Computed values

| Compound | Space group | Case | expt. | Theory | Remark | Result |
|---|---|---|---|---|---|---|
| AlIn2Se2S | - | nanosheet | - | SCAN | doubtful | electron affinity 3.92 eV |
| Bi2Te3 | - | neutral Bi-on-Te antisite (6-fold site) in a sheet, supercell of 35 atoms | - | PBEsol | doubtful | total magnetization of the cell 0.500 μB; max. atomic spin moment m_s 0.209 μB |
| K4ZnAs2 | R-3m | - | a = 5.753, c = 26.866 Å (293 K, diffraction structure refinement) | PBEsol | - | cell length a 5.662 angstrom; c-axis lattice parameter 26.62 angstrom; volumetric mass density 2.505 g/cm3; mean nearest-neighbour distance 2.886 angstrom; shortest interatomic contact 2.290 angstrom |
| AgTaS3(001) slab | Pnma | t_film = 12.3 Å | - | PET-OMat-S+D3(BJ) (machine-learned potential) | - | surface energy σ 0.32 J/m2 |